Simulation summary

## ZnCd<sub>3</sub>Te<sub>4</sub> (space group P3m1, No. 156)
r²SCAN results
remark: without LO-TO splitting
ω<sub>max</sub>(Γ): 179 1/cm

## WTi3Si2Ge2 (space group Pmmm)
r²SCAN+SOC results
average DOS within approximately ±0.2 eV of the Fermi level: 0.490 states/eV per atom

## VMo<sub>3</sub>N<sub>4</sub> (space group P-6m2, No. 187), +2.4% shear, axes [0001] and [1-100]
GGA-PBEsol results
average DOS within approximately ±0.2 eV of the Fermi level: 0.364 states/eV per atom
energy relative to the unstrained structure: 4.305 meV per atom
shearing stress (τ): 6.119 GPa

## CaMg3As2N6 (space group P1)
r²SCAN results
lattice constant a: 5.075 Å
b lattice parameter: 5.883 Å
lattice parameter c: 5.891 Å
calculated density: 3.776 g/cm^3
mean NN distance: 1.898 Å

## LuFeNO (space group P4/mmm)
GGA-PBEsol results
total magnetic moment per atom: 0.95 μB per atom

## Ca3InO (space group Pm-3m)
GGA-PBEsol results
average DOS within approximately ±0.2 eV of the Fermi level: 0.718 states/eV per atom
polarization-averaged intraband plasma energy: 3.591 eV
directionally averaged resistivity–mean free path product: 15.58 10⁻¹⁶ Ω m²

## PbSiCSn (space group P3m1, No. 156)
SCAN+rVV10 results
mean atomic volume: 22.0 Å3/atom

## β-GaSe, (10-10) biaxial strain, ε = +1%
HSE06+D3 results
calculated band gap: 1.93 eV
lab value: unstrained GaSe (P63/mmc): band gap = 2.0 eV